Simulation summary

Calculations on rock salt NiO with BLYP (remark: in its own antiferromagnetic order) yield a net magnetization of 0.0 μ_B/atom.
With PBEsol, we obtain for Eu3Fe5O12 in Ia-3d a net magnetization of 0.7 μ_B/atom. Measurements on it find a saturation moment per atom of 0.138 μB (garnet, 0 K).
Calculations on CrOCl in Pmmn with SCAN yield a net magnetization of 1.0 μ_B/atom.
Calculations on Y5Sn3 in P63/mcm with r2SCAN yield a net magnetization of 0.0 μ_B/atom.
Calculations on tetragonal CsO₂ in I4/mmm, no. 139 with PBE0 (remark: in its own antiferromagnetic order) yield a net magnetization of 0.0 μ_B/atom.
Calculations on orthorhombic LaNi₁₂B₆ in Cmc2₁, no. 36 with vdW-DF2 yield a net magnetization of 0.0 μ_B/atom.
With LDA, we obtain for cubic GdAs in Fm3̄m, no. 225 a net magnetization of 3.5 μ_B/atom.
With revPBE+D3, we obtain for B2 ZrRu in Pm-3m a net magnetization of 0.0 μ_B/atom.
With revPBE, we obtain for orthorhombic BaYb₂CuO₅ in Pnma, no. 62 a net magnetization of 0.1 μ_B/atom.
With PBE+D3, we obtain for rock-salt EuSe in Fm-3m a net magnetization of 3.5 μ_B/atom. As measured, it has a saturation moment per atom of 3.35 μB (0 K).
Calculations on Cr3Ir in Pm-3n with HSE06 (remark: in its own antiferromagnetic order) yield a net magnetization of 0.0 μ_B/atom.
Calculations on cubic RbOs₂O₆ in Fd3̄m, no. 227 with PBE+D3 yield a net magnetization of 0.0 μ_B/atom.
With RPBE, we obtain for monoclinic MoO₂ in P2₁/c, no. 14 a net magnetization of 0.0 μ_B/atom.
With PBE, we obtain for isoferroplatinum (FePt₃) (remark: in its own antiferromagnetic order) a net magnetization of 0.0 μ_B/atom. In the lab, Fe0.25Pt0.75 (alloy, Fm-3m) shows a saturation moment per atom of 0.94 μB (4.2 K, magnetization).
With HSEsol, we obtain for kagome CsTi₃Bi₅ a net magnetization of 0.0 μ_B/atom.
Calculations on Zr5Ge3 in P63/mcm with PBE0 yield a net magnetization of 0.0 μ_B/atom.